Calculated properties

Crystal & Space group & System & Theory & Result & lab value \\
\hline
trigonal Li5Zn2Ge2 & P-3m1, #164 & spin-restricted & r²SCAN & density 4.03 g/cm^3; E_coh 2.44 eV/atom; density of states at the Fermi level 0.13 per eV per atom & - \\
LiLuO2 & I41/amd & element: Li & r2SCAN, harmonic & frequency of the lowest-lying optic mode at the Brillouin-zone centre (r²SCAN, imaginary taken as negative) 121 cm-1; highest zone-centre mode frequency from r²SCAN, neglecting LO–TO splitting 525 cm-1; lowest r2SCAN vibrational frequency among modes that double the unit cell (negative for an imaginary mode) 65 cm-1; largest imaginary phonon frequency (r2SCAN, given as negative, 0 if none) 0 cm-1; maximum phonon frequency (r2SCAN) 695 cm-1; r2SCAN phonon frequency averaged over all modes 299 cm-1 & - \\
orthorhombic KCrF3 & Fmmm, #69 & - & r2SCAN+U & density 3.39 g/cm^3; energy relative to competing phases 71 meV/atom & - \\
hexagonal ZrNiAs & P-62m, #189 & - & r²SCAN & formation energy per atom -0.87 eV/atom & - \\
orthorhombic NiGeAs & Pmn2_1, #31 & - & r²SCAN & density 7.31 g/cm^3; energy relative to competing phases 37 meV/atom; E_coh 3.99 eV/atom; density of states at the Fermi level 0.18 per eV per atom & - \\
orthorhombic Ce2Rh3Si5 & Ibam, #72 & - & r²SCAN & magnetic moment 0.00 μB per atom & - \\
Ni2FeCl7 & P-1 & - & r2SCAN+rVV10 & density 3.35 g/cm^3; energy relative to competing phases 29 meV/atom; E_coh 3.50 eV/atom & - \\
trigonal Rb2ZrF6 & P-3m1, #164 & - & r2SCAN+U & density 4.03 g/cm^3 & - \\
tetragonal KLiNiSe2 & I-4m2, #119 & double counting: fixed, kelvin: 600 & PBEsol+DMFT at 600 K with a fixed double counting & magnetic-ion contribution to the states at the poorer edge of the DMFT gap (0 if there is no gap or a wide band sets it) 0.0 % & - \\
orthorhombic MnO3Cl & Cmc2_1, #36 & - & r2SCAN+rVV10 & density 2.80 g/cm^3; energy relative to competing phases 334 meV/atom; E_coh 3.63 eV/atom & - \\
monoclinic RbOCN & Cm, #8 & - & r2SCAN+rVV10 & density 2.97 g/cm^3; energy relative to competing phases 17 meV/atom; E_coh 5.14 eV/atom & - \\
orthorhombic Na4BeO3 & Imm2, #44 & - & HSE & magnetic moment 0.00 μB per atom & - \\
orthorhombic NpV2PoO8 & Imm2, #44 & - & r²SCAN & density 6.64 g/cm^3; energy relative to competing phases 74 meV/atom; E_coh 5.67 eV/atom & - \\
D022 TaAl3 & - & - & r²SCAN & V/N 15.6 Å^3/atom & volume 15.75 Å³/atom (293 K, diffraction) \\
CuCd2ScTe4 & R3m & - & r²SCAN & formation energy per atom -0.69 eV/atom & - \\
rhombohedral LiYTe2 & R-3m, #166 & - & HSE & calculated band gap E_g 1.60 eV & - \\
orthorhombic VFeB2 & Pmc2_1, #26 & - & r²SCAN & formation energy per atom -0.55 eV/atom & - \\
monoclinic Lu2OSe2 & P2_1/m, #11 & - & r2SCAN+rVV10 & formation energy per atom -2.72 eV/atom & - \\
Sr2FeOsO6 & P4/m & - & r2SCAN+U & density 7.01 g/cm^3; energy relative to competing phases 28 meV/atom & - \\
cubic KNbO3 & - & - & r²SCAN & formation energy per atom -2.78 eV/atom & KNbO3 (orthorhombic perovskite, Amm2): formation enthalpy -1336 kJ/mol (powder, 298 K, oxide melt solution calorimetry with thermochemical cycle) \\
rhombohedral FeTiN2 & R-3m, #166 & spin-restricted & r2SCAN+rVV10 & calculated band gap E_g 0.00 eV & - \\
WIr4Cu5 & P4/mmm & - & GGA-PBE & density 15.70 g/cm^3; energy relative to competing phases 27 meV/atom; E_coh 5.65 eV/atom; density of states at the Fermi level 0.48 per eV per atom & - \\
tetragonal Mn2Co2N & P4/mmm, #123 & - & r²SCAN & magnetic moment 2.07 μB per atom & - \\
trigonal SrCa2Br6 & P321, #150 & - & r2SCAN+rVV10 & V/N 33.4 Å^3/atom & - \\